Simulation summary

MnRhBi2Sb (Cmmm); r2SCAN+rVV10; maximum on-site magnetic moment 4.18 Bohr magnetons; net magnetization 0.00 T; absolute spin polarisation at the Fermi level 0.00 %; energy by which FM order is favored over the best competing order -13 meV per magnetic atom
Sc$_{17}$WMo$_3$O$_{36}$ (P1, #1); DFT-r2SCAN (remark: the magnetic order is undecided); maximum on-site magnetic moment 0.50 Bohr magnetons; net magnetization 0.05 T; energy by which FM order is favored over the best competing order 0.0 meV per magnetic atom
CoMn(PO$_4$)$_2$ (P2$_1$/m, #11); r2SCAN+U; maximum on-site magnetic moment 3.27 Bohr magnetons; net magnetization 0.00 T
La6BiSe3 (P21/m); DFT-r2SCAN (remark: the magnetic order is undecided); maximum on-site magnetic moment 0.19 Bohr magnetons; net magnetization 0.05 T; absolute spin polarisation at the Fermi level 22 %; energy by which FM order is favored over the best competing order -1 meV per magnetic atom
Bi$_5$CoFe$_4$O$_{15}$ (P1, #1); DFT-r2SCAN; maximum on-site magnetic moment 3.63 Bohr magnetons; net magnetization 0.00 T; energy by which FM order is favored over the best competing order -203 meV per magnetic atom
Sc$_2$Mg (Cmcm, #63); r2SCAN+rVV10 (remark: the magnetic order is undecided); maximum on-site magnetic moment 0.32 Bohr magnetons; net magnetization 0.17 T; absolute spin polarisation at the Fermi level 9 %; energy by which FM order is favored over the best competing order 2 meV per magnetic atom
LuMn6Ge6 (P6/mmm); DFT-r2SCAN; maximum on-site magnetic moment 2.44 Bohr magnetons; net magnetization 0.00 T; absolute spin polarisation at the Fermi level 0.00 %; energy by which FM order is favored over the best competing order -21 meV per magnetic atom; vs measured: ordered moment = 1.86 μB (for Mn, 300 K, neutron powder diffraction)
MnPdO$_4$ (P2$_1$/c, #14); DFT-r2SCAN; maximum on-site magnetic moment 2.42 Bohr magnetons; net magnetization 0.00 T; energy by which FM order is favored over the best competing order -18 meV per magnetic atom
RhBe$_8$Sn$_3$Si$_4$As$_{16}$ (I-4, #82); r2SCANh; maximum on-site magnetic moment 0.39 Bohr magnetons; net magnetization 0.02 T
Y$_6$MnBi$_2$ (P-62m, #189); DFT-r2SCAN; maximum on-site magnetic moment 3.93 Bohr magnetons; net magnetization 0.06 T; absolute spin polarisation at the Fermi level 29 %; energy by which FM order is favored over the best competing order 120 meV per magnetic atom
AgMnPO$_4$ (P-1, #2); r2SCAN+U; maximum on-site magnetic moment 4.19 Bohr magnetons; net magnetization 0.00 T; energy by which FM order is favored over the best competing order -8 meV per magnetic atom
Sr$_3$MgIrO$_6$ (R-3c, #167); DFT-r2SCAN (remark: the magnetic order is undecided); maximum on-site magnetic moment 0.47 Bohr magnetons; net magnetization 0.08 T; energy by which FM order is favored over the best competing order 2 meV per magnetic atom
V5Ge3B (P63/mcm); DFT-r2SCAN; maximum on-site magnetic moment 0.69 Bohr magnetons; net magnetization 0.00 T; absolute spin polarisation at the Fermi level 0.00 %; energy by which FM order is favored over the best competing order -4 meV per magnetic atom
Mg$_2$NiO$_3$ (C2/m, #12); DFT-r2SCAN; maximum on-site magnetic moment 1.64 Bohr magnetons; net magnetization 0.00 T; energy by which FM order is favored over the best competing order -3 meV per magnetic atom
Nb$_3$Cr$_3$N (Fd-3m, #227); DFT-r2SCAN; maximum on-site magnetic moment 1.08 Bohr magnetons; net magnetization 0.08 T; absolute spin polarisation at the Fermi level 42 %
UTc$_2$Ni (I4/mmm, #139); DFT-r2SCAN (remark: the magnetic order is undecided); maximum on-site magnetic moment 0.75 Bohr magnetons; net magnetization 0.00 T; absolute spin polarisation at the Fermi level 0.00 %
RbBa$_7$Sr$_8$O$_{16}$ (C2/m, #12); r2SCAN0; maximum on-site magnetic moment 0.25 Bohr magnetons; net magnetization 0.02 T
Ti$_2$Ni$_3$Ge (P6$_3$/mmc, #194); DFT-r2SCAN; maximum on-site magnetic moment 0.65 Bohr magnetons; net magnetization 0.28 T; absolute spin polarisation at the Fermi level 51 %; energy by which FM order is favored over the best competing order 13 meV per magnetic atom
Zr$_3$Ti$_2$Ga$_3$ (P6$_3$/mcm, #193); DFT-r2SCAN (remark: the magnetic order is undecided); maximum on-site magnetic moment 0.60 Bohr magnetons; net magnetization 0.14 T; absolute spin polarisation at the Fermi level 47 %; energy by which FM order is favored over the best competing order 1 meV per magnetic atom
Y$_3$Pt (Pnma, #62); DFT-r2SCAN; maximum on-site magnetic moment 0.06 Bohr magnetons; net magnetization 0.06 T; absolute spin polarisation at the Fermi level 15 %; energy by which FM order is favored over the best competing order 8 meV per magnetic atom
VAu$_4$ (I4/m, #87); DFT-r2SCAN; maximum on-site magnetic moment 2.40 Bohr magnetons; net magnetization 0.00 T; absolute spin polarisation at the Fermi level 0.00 %; energy by which FM order is favored over the best competing order -101 meV per magnetic atom; vs measured: ordered moment = 1 μB (for V, pulsed-field magnetization), saturation moment per atom = 0.2013 μB (pulsed-field magnetization)
Cu$_{15}$Mg$_8$MnO$_{32}$ (C2/m, #12); r2SCAN+U (remark: the magnetic order is undecided); maximum on-site magnetic moment 3.27 Bohr magnetons; net magnetization 0.07 T; energy by which FM order is favored over the best competing order 0.0 meV per magnetic atom
HfV$_2$O$_6$ (Pbcn, #60); r2SCAN+U (remark: the magnetic order is undecided); maximum on-site magnetic moment 0.80 Bohr magnetons; net magnetization 0.26 T; energy by which FM order is favored over the best competing order 1 meV per magnetic atom
GdCo$_2$B$_2$ (I4/mmm, #139); DFT-r2SCAN (remark: the magnetic order is undecided); maximum on-site magnetic moment 7.06 Bohr magnetons; net magnetization 1.37 T; absolute spin polarisation at the Fermi level 7 %; energy by which FM order is favored over the best competing order 4 meV per magnetic atom; vs measured: saturation moment per atom = 1.28 μB
Sc5Ge2Sb2 (Cmce); DFT-r2SCAN (remark: the magnetic order is undecided); maximum on-site magnetic moment 0.09 Bohr magnetons; net magnetization 0.04 T; absolute spin polarisation at the Fermi level 27 %; energy by which FM order is favored over the best competing order 0.0 meV per magnetic atom
Ag$_8$Hg$_3$Ge$_4$RuTe$_8$S$_8$ (C2, #5); r2SCAN+rVV10; maximum on-site magnetic moment 0.70 Bohr magnetons; net magnetization 0.00 T; energy by which FM order is favored over the best competing order -34 meV per magnetic atom
CoFe8Ga7Te8O48 (P312); DFT-HSE06; maximum on-site magnetic moment 4.14 Bohr magnetons; net magnetization 0.00 T; energy by which FM order is favored over the best competing order -18 meV per magnetic atom
Co$_4$GaGe$_3$ (R3, #146); OFR2 (remark: the magnetic order is undecided); maximum on-site magnetic moment 0.36 Bohr magnetons; net magnetization 0.15 T; absolute spin polarisation at the Fermi level 76 %; energy by which FM order is favored over the best competing order 2 meV per magnetic atom
Mg2CoGa3 (P63/mmc); DFT-r2SCAN (remark: the magnetic order is undecided); maximum on-site magnetic moment 0.49 Bohr magnetons; net magnetization 0.05 T; absolute spin polarisation at the Fermi level 36 %; energy by which FM order is favored over the best competing order 3.9 meV per magnetic atom
Gd4Mo4O11 (Pbam); r2SCAN+U; maximum on-site magnetic moment 6.86 Bohr magnetons; net magnetization 0.00 T
YIrO4 (P21/c); DFT-r2SCAN; maximum on-site magnetic moment 0.63 Bohr magnetons; net magnetization 0.00 T; energy by which FM order is favored over the best competing order -42 meV per magnetic atom
MnIn$_{15}$Te$_8$S$_{16}$ (Cm, #8); DFT-PBEsol (remark: the magnetic order is undecided); maximum on-site magnetic moment 3.34 Bohr magnetons; net magnetization 0.04 T; energy by which FM order is favored over the best competing order 0.0 meV per magnetic atom